Calculated properties

hexagonal tungsten monocarbide (P-6m2, hexagonal), uniaxial strain ε = +1.2% along [1-100] by DFT-PBEsol → average volume per atom 10 Å3/atom; vs expt.: unstrained WC (P-6m2): volume = 10.32 Å³/atom (diffraction)
trigonal CaBeSbH (P3m1, trigonal) by HSEsol → average volume per atom 17 Å3/atom
tetragonal CsSrBi (P4/nmm, tetragonal), pressure: 2 GPa by PET-OMat-S (machine-learned potential) → average volume per atom 46 Å3/atom
sudovikovite (platinum(IV) selenide), uniaxial strain ε = -0.5% along [11-20] by r²SCAN+D3(BJ) → average volume per atom 21 Å3/atom; vs expt.: unstrained PtSe2 (P-3m1): volume = 20.18 Å³/atom (diffraction)
Sn4Ge2Se3Te3 (P2/m), +0.5% biaxial strain in the (001) plane by PET-MAD-S 1.6 (machine-learned potential) → average volume per atom 28 Å3/atom
Ag3NpO4 (Fmmm) by SevenNet-l3i5 (machine-learned potential) → average volume per atom 15 Å3/atom
C12H28NiP2Se4 (P21/c), at 3 GPa by rVV10 → average volume per atom 9 Å3/atom; vs expt.: C12H28NiP2Se4 (P21/c) at ambient pressure: volume = 10.85 Å³/atom (100 K, diffraction)
monoclinic Hf4Pt3Pd (Pm, monoclinic) by DFT-HSE06 → average volume per atom 19 Å3/atom
monoclinic dibarium silicate (P21/m, monoclinic), under biaxial strain of -1.2% in the (100) plane by MACE-MPA-0+D3(BJ) (machine-learned potential) → average volume per atom 17 Å3/atom; vs expt.: unstrained Ba2SiO4 (Pnma): volume = 15.84 Å³/atom (diffraction)
tetragonal W2NbAl5 (I4/mmm, tetragonal) by PET-OMAD-S (machine-learned potential) → average volume per atom 15 Å3/atom
V2Ir3Zn (P4/mmm), at 3 GPa by vdW-DF2 → average volume per atom 15 Å3/atom
triclinic Ti2TaMoC3 (P-1, triclinic), under biaxial strain of -0.5% in the (010) plane by DFT-PBEsol → average volume per atom 11 Å3/atom
orthorhombic VFe2Pd6 (Fmmm, orthorhombic), uniaxial strain ε = -2% along [001] by DFT-r2SCAN (remark: doubtful) → average volume per atom 14 Å3/atom
trigonal Y2Ag4In3 (P-3m1, trigonal) by DFT-PBEsol → average volume per atom 21 Å3/atom
tetragonal CaHfN2 (I41/amd, tetragonal) by DFT-PBEsol → average volume per atom 13 Å3/atom
IrPtPdSi3 (P4mm), at 20 GPa by MACE-MPA-0 (machine-learned potential) → average volume per atom 13 Å3/atom
Zr6C3N (C2) by SOGGA → average volume per atom 15 Å3/atom
CsNa2Sb (Fm-3m) by OFR2 → average volume per atom 31 Å3/atom
monoclinic Sn3Se4 (P21/c, monoclinic) by rVV10 → average volume per atom 28 Å3/atom
tetragonal Sc2PdSb3 (P-4m2, tetragonal) by DFT-r2SCAN → average volume per atom 23 Å3/atom
post-perovskite magnesium metagermanate (Cmcm, orthorhombic), pressure: 8 GPa by DFT-HSE06 → average volume per atom 9 Å3/atom; vs expt.: MgGeO3 (C2/c) at ambient pressure: volume = 10.88 Å³/atom (293 K, diffraction)
C9H5N (P-1), at 1 GPa by r²SCAN+D3(BJ) → average volume per atom 10 Å3/atom; vs expt.: C9H5N (P-1) at ambient pressure: volume = 11.57 Å³/atom (173 K, diffraction)
tetragonal LaMnTiSi2 (I-4m2, tetragonal) by DFT-r2SCAN (remark: doubtful) → average volume per atom 19 Å3/atom
orthorhombic Fe3PtPd2Ni2 (Amm2, orthorhombic), under biaxial strain of -1% in the (010) plane by DFT-PBEsol → average volume per atom 12 Å3/atom